Computed values

ordered GaSn$_{0.75}$Ge$_{0.25}$ (I$\bar{4}$2m) by RPBE (remark: doubtful) -> average DOS within approximately ±0.2 eV of the Fermi level 0.438 states/eV per atom
RuSe$_2$ (ruthenium selenide) (P$\bar{3}$m1) by r2SCAN+D3(BJ)-ATM -> average DOS within approximately ±0.2 eV of the Fermi level 1.205 states/eV per atom, Fermi-surface average of v$_F$ 2.897 10⁵ m/s, Hill-averaged shear modulus G$_H$ 19.01 GPa, Hill-averaged Young's modulus 51.77 GPa, ΔE relative to the pyrite structure 340.0 meV/atom, Voigt-Reuss-Hill Poisson ratio ν$_{VRH}$ 0.361
ZrTi$_3$Te$_4$P$_2$, nanosheet, +1.5% biaxial strain in its plane by PW91 -> average DOS within approximately ±0.2 eV of the Fermi level 0.393 states/eV per atom
HfSnS$_4$ (hafnium tin sulfide) (C2/m) by DFT (PBEsol) (remark: doubtful) -> average DOS within approximately ±0.2 eV of the Fermi level 0.095 states/eV per atom
La-Ag-Pb compound LaAgPb$_5$ (P4/mmm) by DFT (PBE) -> average DOS within approximately ±0.2 eV of the Fermi level 0.474 states/eV per atom
InAg3 (Fm-3m) by WC -> average DOS within approximately ±0.2 eV of the Fermi level 0.264 states/eV per atom
ordered Hf$_{0.75}$Ti$_{0.25}$N (R$\bar{3}$m), +1.6% biaxial strain in the (10-10) plane by PW91 -> average DOS within approximately ±0.2 eV of the Fermi level 0.340 states/eV per atom
RhTe (P63mc) by DFT (PBEsol) -> average DOS within approximately ±0.2 eV of the Fermi level 0.633 states/eV per atom, Hill-averaged shear modulus G$_H$ 11.56 GPa, Hill-averaged Young's modulus 32.87 GPa, ΔE relative to P63/mmc 294.5 meV/atom
Ag-Cu-Co compound AgCu$_2$Co$_2$ (R3m), on the lattice of AgCu2Al2 by vdW-DF-cx -> average DOS within approximately ±0.2 eV of the Fermi level 1.237 states/eV per atom, spin polarisation in the vicinity of the Fermi level -74.34 %, maximum spin magnetic moment on a single atom 1.735 μB
La$_3$ScBr$_3$ (lanthanum scandium bromide) (Pm$\bar{3}$m), on the lattice of La3GaBr3 by DFT (PBEsol) -> average DOS within approximately ±0.2 eV of the Fermi level 1.084 states/eV per atom
AuSbSe2 (P4mm) by r2SCAN+D3(BJ) (remark: doubtful) -> average DOS within approximately ±0.2 eV of the Fermi level 0.254 states/eV per atom
HfMo$_3$N$_4$ (hafnium molybdenum nitride) (P2/m) by WC -> average DOS within approximately ±0.2 eV of the Fermi level 0.429 states/eV per atom
Co3Au (Pm-3m), +4.5% uniaxial strain along [111] by DFT (PBEsol) -> average DOS within approximately ±0.2 eV of the Fermi level 1.087 states/eV per atom, Fermi-surface average of v$_F$ 3.118 10⁵ m/s, spin polarisation in the vicinity of the Fermi level -74.34 %, maximum spin magnetic moment on a single atom 1.812 μB, strain-induced change in total energy 24.57 meV/atom, uniaxial stress (tension positive) 13.76 GPa
IrCo2NiAl4 (Pmmm), -1.5% biaxial strain in the (001) plane by DFT (PBE) -> average DOS within approximately ±0.2 eV of the Fermi level 0.426 states/eV per atom, spin polarisation in the vicinity of the Fermi level 17.06 %, maximum spin magnetic moment on a single atom 0.379 μB
Pb$_3$Si$_5$ (lead silicide) (Pmm2), +2% biaxial strain in the (001) plane by r2SCAN+rVV10 -> average DOS within approximately ±0.2 eV of the Fermi level 0.195 states/eV per atom, average in-plane stress (σ$_{xx}$ + σ$_{yy}$)/2 (tensile > 0) 1.613 GPa
TaTi3Si3Ge (Pmm2) by DFT (PBEsol) -> average DOS within approximately ±0.2 eV of the Fermi level 0.603 states/eV per atom
MoReS$_3$Te (P3m1) by PBE+D3(BJ) -> average DOS within approximately ±0.2 eV of the Fermi level 0.484 states/eV per atom, spin polarisation in the vicinity of the Fermi level 5.71 %, maximum spin magnetic moment on a single atom 0.225 μB
V-Ir-Cu compound V$_2$Ir$_3$Cu$_3$ (P$\bar{4}$m2) by MS2 -> average DOS within approximately ±0.2 eV of the Fermi level 0.632 states/eV per atom, spin polarisation in the vicinity of the Fermi level 62.97 %, maximum spin magnetic moment on a single atom 1.243 μB
CsCl-type MgPd, +2% uniaxial strain along [001] by DFT (PBEsol) -> average DOS within approximately ±0.2 eV of the Fermi level 0.408 states/eV per atom, Fermi-surface average of v$_F$ 6.201 10⁵ m/s, uniaxial stress (tension positive) -1.711 GPa
WC-type NbN, -1% uniaxial strain along [0001] by LDA+SOC -> average DOS within approximately ±0.2 eV of the Fermi level 0.131 states/eV per atom
hexagonal NiSe by LAK -> average DOS within approximately ±0.2 eV of the Fermi level 0.689 states/eV per atom, Fermi-surface average of v$_F$ 3.748 10⁵ m/s
Ca$_3$TaCAs$_2$ (P$\bar{6}$m2) by optB88-vdW -> average DOS within approximately ±0.2 eV of the Fermi level 0.551 states/eV per atom
MnAs (P63/mmc), started as wurtzite by DFT-LDA (remark: not the ground state) -> average DOS within approximately ±0.2 eV of the Fermi level 0.856 states/eV per atom, spin polarisation in the vicinity of the Fermi level -21.28 %, maximum spin magnetic moment on a single atom 2.377 μB, ΔE relative to Pnma 501.7 meV/atom; vs lab value: ordered moment 3.3 μB (for Mn, 4 K, neutron diffraction)
Ta-Zn compound Ta$_3$Zn (Pmm2) by r2SCAN meta-GGA -> average DOS within approximately ±0.2 eV of the Fermi level 0.823 states/eV per atom, Fermi-surface average of v$_F$ 3.166 10⁵ m/s